According to r2SCAN, Ga₄Pd₂CoY (R-3m) has a volume of 16.4 Å³ per atom.
At the r2SCAN+rVV10 level, Ti₃LiSe₆ (P-3m1) shows a mean Bader basin volume (Li) of 3.5 Å³, a mean Bader basin volume (Ti) of 9.7 Å³ and a mean Bader basin volume (Se) of 28.8 Å³.
According to r2SCAN, SrBaGeO₄ (P2₁/m) has a mean Bader charge (Ba) of 1.63 e, a mean Bader charge (Sr) of 1.61 e, a mean Bader charge (Ge) of 2.33 e and a mean Bader charge (O) of -1.39 e.
At the r2SCAN level, Pt₄Pd₃V (I4/mmm) shows an electrons per atom (filled shells, V 3d) of 3.7, a band centre from the Fermi level (filled shells, V 3d) of -2.53 eV, an electrons per atom (filled shells, Pd 4d) of 9.2, a band centre from the Fermi level (filled shells, Pd 4d) of -2.95 eV, an electrons per atom (filled shells, Pt 5d) of 8.9 and a band centre from the Fermi level (filled shells, Pt 5d) of -3.45 eV.
According to r2SCAN, SnGa₅Zn (P4/mmm) has a volume of 19.6 Å³ per atom.
According to r2SCAN, La5SnGe2 (I4/mcm) has an electrons per atom (filled shells, Sn 5p) of 3.1, a band centre from the Fermi level (filled shells, Sn 5p) of -1.59 eV, an electrons per atom (filled shells, Ge 4s) of 1.4, a band centre from the Fermi level (filled shells, Ge 4s) of -7.87 eV, an electrons per atom (filled shells, Ge 4p) of 2.9 and a band centre from the Fermi level (filled shells, Ge 4p) of -1.73 eV.
At the r2SCAN level, BiRuSc₄ (C2/c) shows a plasma frequency of 1.56 eV, a rms Fermi velocity of 1.73 ×10⁵ m/s, a resistivity times mean free path of 38.0 ×10⁻¹⁶ Ω m², a lowest plasma frequency of 1.11 eV, a highest plasma frequency of 2.00 eV and a resistivity times mean free path along best axis of 24.1 ×10⁻¹⁶ Ω m².
According to r2SCAN, K3Ba2TcO6 (C2/m) has a volume of 17.7 Å³ per atom.
According to r2SCAN, Au₆Ca₂Ge₃ (P-62m) has a shear modulus of 17.4 GPa, a Young's modulus of 48.8 GPa, a Poisson ratio of 0.40, a density of 10.8 g/cm³, a hydrostatic bulk modulus of 81.2 GPa and a universal anisotropy index of 1.4.
According to r2SCAN, Na2BiSbS4 (P2/m) has a quadrupole coupling size (Sb) of 19.6 MHz and a highest NQR line (Sb) of 5.84 MHz.
At the r2SCAN level, Al₃RuZr (Pm-3m) shows a quadrupole coupling size (Ru) of 37.4 MHz and a highest NQR line (Ru) of 11.2 MHz.
At the r2SCAN level, Mg3Rh2CuIn3 (P-62m) shows a resistivity times mean free path along worst axis of 14.0 ×10⁻¹⁶ Ω m².
At the r2SCAN level, the 119Sn Mössbauer spectrum of GdYPt4Sn2 (P-6m2) shows an isomer shift against CaSnO3 or SnO2 (Sn) of 1.51 mm/s, a quadrupole splitting (Sn) of -1.35 mm/s, a field gradient Vzz (Sn) of 16.3 ×10²¹ V/m² and a field gradient's asymmetry (Sn) of 0.00.
At the r2SCAN level, Sc2Co2Sn (C2/c) shows a field gradient Vzz (Sc) of 2.05 ×10²¹ V/m², a field gradient's asymmetry (Sc) of 0.81, a quadrupole coupling size (Sc) of 10.9 MHz, a highest NQR line (Sc) of 2.17 MHz, a field gradient Vzz (Co) of 2.55 ×10²¹ V/m² and a field gradient's asymmetry (Co) of 0.89.
At the r2SCAN+rVV10 level, C₂₄H₁₆HgMn₂N₄S₆Sb₂ (P-1) shows a mean Bader charge (N) of -1.35 e, a mean Bader charge (H) of 0.09 e, a mean Bader charge (Mn) of 1.35 e, a mean Bader charge (Hg) of 0.59 e, a mean Bader charge (C) of 0.17 e and a mean Bader charge (Sb) of 1.17 e.
At the r2SCAN level, Mg₁₄YCa (P-6m2) shows a volume of 24.5 Å³ per atom.
According to HSE06, Al₂Sr₃Sb₄ (C2/m) has a computed band gap of 0.06 eV.
At the r2SCAN+rVV10 level, AsTe2 (Pnma) shows a reflectance (450 nm) of 53 %, a reflectance (550 nm) of 49 %, a reflectance (633 nm) of 52 % and a reflectance (650 nm) of 52 %.
At the r2SCAN+U level, UAg₃I₂F₆ (C2/m) shows an effective density of valence states at 300 K of 7e+19 per cm³, a distance to the next valence band of its spin of 0.11 eV and a distance to the valence top of the other spin of 0.00 eV.
According to r2SCAN+U, Mn₃YSr₂O₈ (P4/mmm) has a nearest neighbours (Mn–O) of 1.93 Å, a nearest neighbours (Y–O) of 2.39 Å and a nearest neighbours (Sr–O) of 2.63 Å.
According to r2SCAN+rVV10, 4Hb-TaS2 (P63/mmc) has an elastic constant (C11) of 200 GPa, an elastic constant (C12) of 54.4 GPa, an elastic constant (C13) of 11.0 GPa, an elastic constant (C33) of 46.1 GPa and an elastic constant (C44) of 14.8 GPa.
At the r2SCAN+U level, MnK₂O₄ (Pnma) shows a volume of 16.3 Å³ per atom. Experimentally, it has a volume of 16.65 Å³/atom (diffraction).
At the r2SCAN level, IrW₃Ta₄ (Pmmm) shows a resistivity times mean free path along worst axis of 12.5 ×10⁻¹⁶ Ω m².
According to r2SCAN, Pd₂RuY₅ (Pbam) has a nearest neighbours (Y–Ru) of 2.68 Å and a nearest neighbours (Y–Pd) of 2.95 Å.